DFT results

Crystal & Symmetry & Theory & Remark & Result & expt. \\
\hline
Ca3ZnAl3Ga2 & P-62m & DFT (LDA) & - & electronic DOS in a window of about ±0.2 eV centered on the Fermi energy 0.415 states/eV per atom & - \\
MgLa2SnO6 & R-3 & DFT-PBEsol & - & formation energy per atom -2.86 eV per atom & - \\
ScPdCuGe2 & I-4m2 & DFT-PBEsol & - & V/N 16.1 Å3/atom & - \\
LiAsF6 & C2/m & DFT (r2SCAN) & doubtful & directional harmonic mean hole mass ⟨1/mh*⟩⁻¹ 3.805 mₑ & - \\
Cd6ZnTe7 & R3m & DFT (LDA) & - & calculated min. direct gap 0.664 eV & - \\
AlGa3O4 & C2 & DFT-PBEsol & - & Voigt–Reuss–Hill shear modulus 52.29 GPa; Young's modulus E in the Hill approximation 133.6 GPa; maximum phonon frequency at Γ (simulation cell) 668.8 cm⁻¹; energy relative to the composition-weighted average of GaO and AlO in their Immm forms -25.19 meV per atom; Poisson's ratio (Hill) 0.277; longitudinal sound speed in the polycrystalline material 6.006 km/s & - \\
half-Heusler ScNiSb & F-43m & r²SCAN50 & - & calculated E_gap 2.01 eV & band gap 0.38 eV (Arrhenius fit of resistivity) \\
NbCu & P2/m & hybrid DFT (HSE06) & - & V/N 14.9 Å3/atom & - \\